ZrNb3O6 in R-3, no. 148, vanadium incorporated on the Zr sublattice, substituted fraction x = 1/4
functional: DFT-r2SCAN
lattice parameter a: 8.132 angstrom
lattice parameter c: 14.45 angstrom
average nearest-neighbor distance at the 6-coordinate dopant site: 2.044 angstrom
per-atom volume change ΔV/V0: -1.910 %

Hf3TiSe6Te2 in P2/m, I substituting for Te, 1 in 4
functional: r2SCAN+D3(BJ)
lattice parameter a: 6.491 angstrom
lattice constant b: 3.747 angstrom
lattice parameter c: 12.72 angstrom
average nearest-neighbor distance at the 3-coordinate dopant site: 2.938 angstrom
per-atom volume change ΔV/V0: -0.010 %

rhombohedral Bi
functional: DFT-r2SCAN
lattice parameter a: 4.530 angstrom
lattice parameter c: 12.43 angstrom
crystallographic density Dx: 9.422 g cm⁻³
mean nearest-neighbour distance: 3.071 angstrom
mean nearest-neighbour (NN) distance of bismuth for a coordination number of 6: 3.357 angstrom
experimental value: a = 4.546, c = 11.853 Å (powder XRD), density = 9.7 g/cm³

In2Ga2P3Sb in Cm, no. 8
functional: DFT-r2SCAN
lattice parameter a: 7.167 angstrom
lattice constant b: 4.140 angstrom
lattice parameter c: 13.75 angstrom
crystallographic density Dx: 4.825 g cm⁻³
mean nearest-neighbour distance: 2.486 angstrom
mean nearest-neighbour (NN) distance of indium for a coordination number of 4: 2.548 angstrom

Ba2YPdO6 in Fm-3m, La substituting for Y, 1 in 4
functional: DFT-r2SCAN
lattice parameter a: 8.403 angstrom
average nearest-neighbor distance at the 6-coordinate dopant site: 2.272 angstrom
per-atom volume change ΔV/V0: 2.044 %

Pb2CdSnTe4 in P4mm, no. 99, Cl incorporated on the Te sublattice (next to 1 Cd, 1 Pb and 4 Sn), substituted fraction x = 1/16
functional: DFT-r2SCAN
lattice parameter a: 4.521 angstrom
lattice parameter c: 12.76 angstrom
average nearest-neighbor distance at the 6-coordinate dopant site: 3.236 angstrom
per-atom volume change ΔV/V0: -0.053 %

Ti3Co in Cmcm, no. 63
functional: DFT-r2SCAN
lattice parameter a: 2.889 angstrom
lattice constant b: 10.01 angstrom
lattice parameter c: 8.469 angstrom

Ge3SiC4 in Cm, no. 8
functional: DFT-r2SCAN
lattice parameter a: 6.508 angstrom
lattice constant b: 6.513 angstrom
lattice parameter c: 5.495 angstrom

TaRu3Al2 in P4/mmm, no. 123
functional: DFT-r2SCAN
lattice parameter a: 3.069 angstrom
lattice parameter c: 9.024 angstrom
crystallographic density Dx: 10.51 g cm⁻³
mean nearest-neighbour distance: 2.625 angstrom
min. internuclear distance: 2.588 angstrom

CaPdPtGe2 in Cmme, no. 67
functional: DFT-r2SCAN
lattice parameter a: 6.093 angstrom
lattice constant b: 6.123 angstrom
lattice parameter c: 10.07 angstrom

Ca2PdAu, (110)-oriented film, approximately 10 Å thick
functional: DFT-PBEsol
lattice parameter a: 4.980 angstrom
lattice constant b: 7.043 angstrom
mean nearest-neighbour distance: 2.902 angstrom
z_max − z_min of the atomic positions: 7.728 angstrom

AlN, Cl incorporated on the N sublattice, substituted fraction x = 1/36
functional: DFT-r2SCAN
lattice parameter a: 3.124 angstrom
lattice parameter c: 5.041 angstrom
average nearest-neighbor distance at the 4-coordinate dopant site: 2.388 angstrom
per-atom volume change ΔV/V0: 2.375 %

InS in Pnnm, no. 58, Te incorporated on the In sublattice, x_Te = 6.25%
functional: DFT-r2SCAN
lattice parameter a: 4.612 angstrom
lattice constant b: 10.72 angstrom
lattice parameter c: 4.058 angstrom
average nearest-neighbor distance at the 4-coordinate dopant site: 2.829 angstrom
per-atom volume change ΔV/V0: 0.862 %

WMoIr3Co3 in P-6m2, no. 187, Fe incorporated on the Co sublattice, substituted fraction x = 1/9
functional: DFT-r2SCAN
lattice parameter a: 5.367 angstrom
lattice parameter c: 4.265 angstrom
average nearest-neighbor distance at the 12-coordinate dopant site: 2.666 angstrom
per-atom volume change ΔV/V0: 0.230 %

Tl3TaS4 in I-43m, no. 217, Mo incorporated on the Ta sublattice, substituted fraction x = 1/4
functional: DFT-r2SCAN
lattice parameter a: 7.727 angstrom
average nearest-neighbor distance at the 4-coordinate dopant site: 2.241 angstrom
per-atom volume change ΔV/V0: -0.745 %

HfCl2Br2 in P2/c, no. 13
functional: r2SCAN+D3(BJ)
lattice parameter a: 6.340 angstrom
lattice constant b: 7.949 angstrom
lattice parameter c: 6.194 angstrom

FrMnBr3 in P63/mmc
functional: DFT-r2SCAN
remark: not the ground state
lattice parameter a: 7.778 angstrom
lattice parameter c: 6.542 angstrom

LaZnIn in P31m, no. 157, Cd incorporated on the Zn sublattice (next to 3 In and 6 La), substituted fraction x = 1/9
functional: DFT-r2SCAN
lattice parameter a: 7.602 angstrom
lattice parameter c: 4.567 angstrom
average nearest-neighbor distance at the 9-coordinate dopant site: 3.179 angstrom
per-atom volume change ΔV/V0: 1.275 %

Ca2PtAu in Amm2, no. 38
functional: DFT-r2SCAN
lattice parameter a: 4.476 angstrom
lattice constant b: 3.964 angstrom
lattice parameter c: 10.77 angstrom

Ba2CdPoO6 in Fm-3m, no. 225, P incorporated on the Po sublattice, substituted fraction x = 1/4
functional: DFT-r2SCAN
lattice parameter a: 8.441 angstrom
average nearest-neighbor distance at the 6-coordinate dopant site: 1.738 angstrom
per-atom volume change ΔV/V0: -3.420 %

ScHf5N5 in P-1, no. 2
functional: DFT-r2SCAN
lattice parameter a: 4.539 angstrom
lattice constant b: 5.531 angstrom
lattice parameter c: 6.362 angstrom

Nb2TiSiC4 in P3m1, no. 156, vanadium incorporated on the Nb sublattice (site 2 of 2), substituted fraction x = 1/8
functional: DFT-r2SCAN
lattice parameter a: 3.307 angstrom
lattice parameter c: 10.75 angstrom
average nearest-neighbor distance at the 4-coordinate dopant site: 1.939 angstrom
per-atom volume change ΔV/V0: -1.565 %

FeGe2 in I4/mcm, no. 140, Rh incorporated on the Ge sublattice, substituted fraction x = 1/16
functional: DFT-r2SCAN
lattice parameter a: 5.952 angstrom
lattice parameter c: 4.878 angstrom
average nearest-neighbor distance at the 15-coordinate dopant site: 2.875 angstrom
per-atom volume change ΔV/V0: 0.309 %

Sc6P3As2Sb in P-1, no. 2
functional: DFT-r2SCAN
lattice parameter a: 3.849 angstrom
lattice constant b: 7.760 angstrom
lattice parameter c: 8.648 angstrom